Calculated properties

compound  space group  system  functional  remark  maximum zone-center phonon frequency (no LO-TO splitting) [1/cm]  experimental value
hexagonal TaZrN2  #187  ε_[11-20] = -2.25%, uniaxial  PET-MAD-S 1.6 (machine-learned potential)  without LO-TO splitting  703  -
tetragonal TaBa2ScO6  #123  -  SevenNet-0 (machine-learned potential)  without LO-TO splitting  742  -
orthorhombic Al8Cu2Ni5Ru  #65  -  PET-OMat-S (machine-learned potential)  without LO-TO splitting  380  -
rhombohedral ordered AlTe0.5Se0.5  #160  -  LDA  without LO-TO splitting  456  -
orthorhombic TaZr2TiSi4  #25  -  PET-OMat-S (machine-learned potential)  without LO-TO splitting  387  -
hexagonal In3ScC3  #187  -  PBEsol  without LO-TO splitting  522  -
tetragonal B2AsSb  #115  (001)-plane biaxial strain: -1%  MACE-MPA-0+D3(BJ) (machine-learned potential)  without LO-TO splitting  522  -
1T-SnSSe  -  (0001)-plane biaxial strain: -0.75%  LDA  without LO-TO splitting  315  -
LiI  Fm-3m  at 4 GPa  r2SCAN  without LO-TO splitting  213  LiI (Fm-3m): highest zone-centre phonon 144 cm⁻¹ (film, far-infrared transmission)
tetragonal GeSb2Se4  #119  -  PBEsol  without LO-TO splitting  139  -
monoclinic SnHfS4  #11  -  PET-OMat-S (machine-learned potential)  without LO-TO splitting  326  -
rutile germania  #136  (001) biaxial strain, ε∥ = +1%, ε⊥ = 0  PBEsol  without LO-TO splitting  793  unstrained GeO2 (rutile, P42/mnm): highest zone-centre phonon 870 cm⁻¹ (single crystal, nonpolarized backscattering Raman)
tetragonal Cd5OSe4  #139  -  MACE-MPA-0 (machine-learned potential)  without LO-TO splitting  469  -
tetragonal MnAg2GeSe4  #121  -  PET-OMat-S (machine-learned potential)  not the ground state; without LO-TO splitting  272  -
rhombohedral ZnMg5Se6  #146  -  PBE  without LO-TO splitting  291  -
monoclinic NiCo2Pd3Si3  #6  -  SevenNet-l3i5 (machine-learned potential)  without LO-TO splitting  424  -